When LaYSc2O6 (P4/mmm) is calculated with LDA, the calculated electronic band gap is 2.52 eV.
When F6NiRb2 (Fm-3m) (biaxial ε∥ = +2%, (001) plane) is calculated with HSE06, the calculated electronic band gap is 4.38 eV.
We ran WC on S5TaV (I4mm) (at p = 4 GPa) and found that its calculated electronic band gap is 0.00 eV.
When HfO6Pb2Ti (Pmm2) (biaxial ε∥ = -1.6%, (001) plane) is calculated with r²SCANh (remark: doubtful: the step to a band edge, which was taken from another method's bands, may not hold here), the calculated electronic band gap is 3.51 eV.
When AlCNbTi (P3m1) is calculated with LDA, the calculated electronic band gap is 0.00 eV.
When AgIn (Fd-3m) is calculated with LDA (VWN), the calculated electronic band gap is 0.00 eV.
We ran PBEsol on perovskite-type BLaRh3 (at p = 4 GPa) and found that its calculated electronic band gap is 0.00 eV. In the lab, BLaRh3 (Pm-3m) at ambient pressure shows a band gap of 0 eV (a metal, no gap).
When MgO4Sn3 (Amm2) is calculated with revTPSS (remark: doubtful: the cells may differ in a second way, such as a distortion that only some of them made, so their differences needn't come from the stated change), the calculated electronic band gap is 0.58 eV.
We ran PBEsol+U on clinopyroxene CaCoO6Si2 (spin-polarized, FM) (remark: doubtful) and found that its calculated electronic band gap is 0.18 eV.
When Ge2SnSiO8 (Pm) (-1% biaxial strain in the (001) plane) is calculated with PBEsol, the calculated electronic band gap is 1.87 eV.
We ran PBE0@PBE on tetragonal HfO2 (uniaxial strain ∥ [001]: -1%) and found that its calculated electronic band gap is 7.11 eV. In experiments on unstrained HfO2 (phase not stated), the band gap is 5.65 eV (indirect).
When HfZrNbSe6 (P3m1) is calculated with LDA, the calculated electronic band gap is 0.00 eV.